According to DFT-r2SCAN, a (001)-oriented surface of InBa2O3Cl (P4/nmm) has an ionization energy of 5.8 eV.
According to DFT-r2SCAN, Cu3PO4 (P-3m1) has a formation energy of -1.3 eV per atom.
At the DFT-r2SCAN level, a (001)-oriented surface of Zr4HfC4 (I4/m) shows a work function Φ of 3.5 eV.
According to QSGW with the vertex, Ga2BaSiS6 (P1) has a QP energy gap at the vertex-corrected QSGW level of 4.67 eV and a vertex-corrected QSGW direct band gap of 4.79 eV. Experimentally, Ga2BaSiS6 (alloy, R3) has a band gap of 3.75 eV. Experimentally, Ga2BaSiS6 (trigonal, R3) has a band gap of 3.75 eV.
According to DD-RSH-CAM, fergusonite-type TaNdO4 (remark: 4f levels left out) has an offset of the lowest direct gap above the band gap calculated with DD-RSH-CAM of 0.18 eV.
At the r²SCAN+rVV10 level, a (102)-oriented surface of GeC6P2H18Cl4 (P21/c) shows a surface energy of 0.2 J m-2.
According to r²SCAN0, CdCa26O27 (Fm-3m) has a net magnetic moment μ of 0.0 μB per atom.
At the DFT-r2SCAN level, BaB2Se6 (C2/m) shows a crystallographic density Dx of 4.41 g cm⁻³, a decomposition energy (negative if stable) of 108 meV per atom and a cohesive energy per atom of 3.88 eV per atom.